With AM05, we obtain for Cu3Au-type CrPt₃ a lattice constant a of 3.854 Å. When it is measured, a = 3.874 Å (quoted Cr-Cr distance along the cube edge). With PBE, we obtain for spinel CdCr₂S₄ (Fd-3m, No. 227) a lattice constant a of 10.309 Å. As measured, CdCr2S4 (Fd-3m) has a = 10.21 Å (spinel). Calculations on MgTe2O5 (Pbcn) with HSE06+D3 yield a lattice constant a of 7.219 Å, a lattice constant b of 10.582 Å and a lattice constant c of 5.877 Å. In experiments on MgTe2O5 (Pbcn), a = 7.239, b = 10.658, c = 5.988 Å (295 K, diffraction, on the paper's own axes). With HSE06+D3, we obtain for KOH (P2₁/c, No. 14) a lattice constant a of 5.513 Å, a lattice constant b of 3.900 Å, a lattice constant c of 7.759 Å and a cell angle β of 110.79 degrees. Experiment gives it a = 5.947 Å (77 K, neutron powder diffraction, on the paper's own axes). Calculations on Cu₃CdTi₄O₁₂ (copper cadmium titanium oxide) (Im-3, No. 204) with r²SCAN yield a lattice constant a of 7.384 Å. Experiment gives Cu3CdTi4O12 (Im-3) a = 7.384 Å (ceramic). With optB88-vdW, we obtain for LaNi12B6 (Cmc21) a lattice constant a of 9.620 Å, a lattice constant b of 7.418 Å and a lattice constant c of 11.103 Å. In experiments on it, a = 9.598, b = 7.414, c = 11.075 Å (diffraction, on the paper's own axes). Calculations on half-Heusler LaPdBi with vdW-DF-cx yield a lattice constant a of 6.855 Å. Measurements on it find a = 6.82 Å. Calculations on α-SnSe (Pnma) with r2SCAN0 yield a lattice constant a of 11.700 Å, a lattice constant b of 4.094 Å and a lattice constant c of 4.728 Å. As measured, it has a = 11.53 Å (low-temperature orthorhombic, Pnma setting, powder XRD, on the paper's own axes).